Computed values

* InAs in P3m1, neutral Li interstitial, 36-atom cell: DFT-PBE largest displacement magnitude among host-lattice atoms 0.084 Å
* MgZnGeSiO6 in R3: DFT-PBE calculated bandgap 3.37 eV
* niobium(IV) selenide (NbSe2) in #194, 2D slab, 3 layers thick: DFT (r2SCAN) work function Φ 5.74 eV; vs lab value: NbSe2 (P63/mmc): work function 5.9 eV
* niobium metal (Nb), (111) facet, 8.5 Å thick film: DFT-PBEsol density of states within about 0.2 eV of the Fermi energy 1.294 states/eV per atom
* In2SrSbP(11-20) slab in #186, 4.4 Å thick film: DFT-PBE electron affinity (EA) 3.25 eV
* ordered Sn0.25Si0.25Ge0.5 in #115: DFT-PBEsol density of states within about 0.4 eV of the Fermi energy 0.058 states/eV per atom, energy relative to the composition-weighted average of SiGe and SnGe in their F-43m forms 40.67 meV/atom
* H4MgMnO4, 2D slab: DFT (r2SCAN) (remark: not the ground state) ionization potential (IP) 2.02 eV
* Hf3CN2 in #139: r2SCAN+D3(BJ) density of states within about 0.4 eV of the Fermi energy 0.211 states/eV per atom
* alpha-moly disilicide(100) slab in #139, 6.4 Å thick film: DFT (LDA) density of states within about 0.2 eV of the Fermi energy 0.698 states/eV per atom
* InAl2SbAs2 in Imm2: DFT-PBEsol cell volume per atom 26.4 Å³ per atom
* nickel monoaluminide (NiAl) in #166, (10-10) facet, 5.5 Å thick film: DFT-PBE density of states within about 0.2 eV of the Fermi energy 0.716 states/eV per atom
* BaSiN2(001) slab in #64, 7.6 Å thick film: HSE06@PBE calculated smallest direct gap 2.997 eV; vs lab value: bulk BaSiN2 (Cmce): optical gap 4.1 eV (roughly, at an unstated temperature)
* Zn6SeTe5 in P3m1: MACE-MPA-0+D3(BJ) (machine-learned potential) elastic stiffness c44 15.89 GPa, ν_VRH 0.332
* beta-strontium disilicide: r2SCAN+D4 density of states within about 0.2 eV of the Fermi energy 0.284 states/eV per atom
* WMoSi4 in C2/m, (100) surface, 11.7 Å film: DFT-PBEsol density of states within about 0.2 eV of the Fermi energy 0.412 states/eV per atom
* dilithium peroxide (LiO) in #189, N incorporated on the O sublattice (site 2 of 2), sublattice concentration 1/18: DFT-PBE total spin magnetic moment of the cell 1 μB, maximum spin magnetic moment on a single atom 0.220 μB